formula, space group, system, method, remark, result, measured
CTe2, Pbcn, at 0.5 GPa, rev-vdW-DF2, -, calculated band gap 0.62 eV, -
IrNiAg3Pt2, Cm, -, SevenNet-l3i5 (machine-learned potential), -, lowest optical phonon at the zone centre (negative if imaginary) 45.70 cm⁻¹, -
ordered RuNi3Si1.5Ge0.5, "Pm, monoclinic", (100) plane strained biaxially by +0.5%, DFT-r2SCAN, -, longest distance from Si to its first shell of neighbours 2.571 Å; strain normal to the (100) plane -0.636 %, -
Mg2ScAu2Ga2, "R-3m, rhombohedral", -, vdW-DF-cx, -, density of states within about 0.2 eV of the Fermi level 0.343 states/eV per atom, -
C6H10Cl4N4Pt, "P-1, triclinic", at 0.5 gigapascals, r2SCAN+D3(BJ), doubtful, hole mass (harmonic mean over directions) 4.313 m_e, -
NbNi3, "P21/m, monoclinic", -, DFT-r2SCAN, -, energy of formation -0.29 eV/atom, "NbNi3 (Pmmn): formation enthalpy -0.3296 eV/atom (powder, calorimetry)"
Hf2VAl, "P4/mmm, tetragonal", -, SevenNet-l3i5 (machine-learned potential), -, elastic constant C44 42.69 GPa; Poisson's ratio (Hill average) 0.375; longitudinal speed of sound in a polycrystal 4.229 km/s; transverse speed of sound in a polycrystal 1.891 km/s; elastic Debye temperature 242.0 K, -
TaAu5, P4/mmm, "+1.5% uniaxial strain along [100], other dimensions held", DFT-r2SCAN, -, mean distance to the nearest neighbour 2.889 Å; shortest distance from Au to its first shell of neighbours 2.861 Å; longest distance from Au to its first shell of neighbours 2.993 Å, -